Computed values

MgVI4 (No. 166), +3.6% uniaxial deformation along [11-20] by optB88-vdW+U → theoretical band gap 2.86 eV
V3Cr2W7 (No. 71), +3.6% biaxial strain parallel to (100), zero out-of-plane strain by HSE → theoretical band gap 0.00 eV
GaAl3N4 (No. 215), +1.5% biaxial strain parallel to (001), zero out-of-plane strain by DFT-LDA → theoretical band gap 3.27 eV; vs expt.: Al0.75Ga0.25N (alloy, wurtzite, P63mc): band gap 5.25 eV (film, 300 K, deep-UV photoluminescence)
Co2N (dicobalt nitride) (No. 58), under +3.6% shear between [001] and [100] by DFT-LDA → theoretical band gap 0.00 eV
YSbO3 (No. 160) by DFT-LDA → theoretical band gap 3.43 eV
Au2CrO2 (No. 164), +1% biaxial strain parallel to (0001), zero out-of-plane strain by HSE → theoretical band gap 0.00 eV
ZnTiO3 (zinc metatitanate) (No. 36) by r²SCAN → theoretical band gap 2.79 eV; vs expt.: ZnTiO3 (R-3): band gap 3.1 eV
Ga2SiSe (No. 122), +1% biaxial strain parallel to (100), zero out-of-plane strain by r2SCAN0 → theoretical band gap 2.49 eV
indium(III) antimonide-IV (No. 63) by HSE12s → theoretical band gap 0.00 eV; vs expt.: InSb (sphalerite, F-43m): band gap 0.17 eV (300 K, direct)
LuTi2Ga4 (No. 139), +2.4% uniaxial deformation along [001] by HSE12+SOC → theoretical band gap 0.00 eV
Si2N2O (disilicon dinitride oxide) (No. 36) by r²SCAN → theoretical band gap 5.61 eV
Tl2ZrCl4Br2 (No. 12) by GGA-PBEsol → theoretical band gap 2.84 eV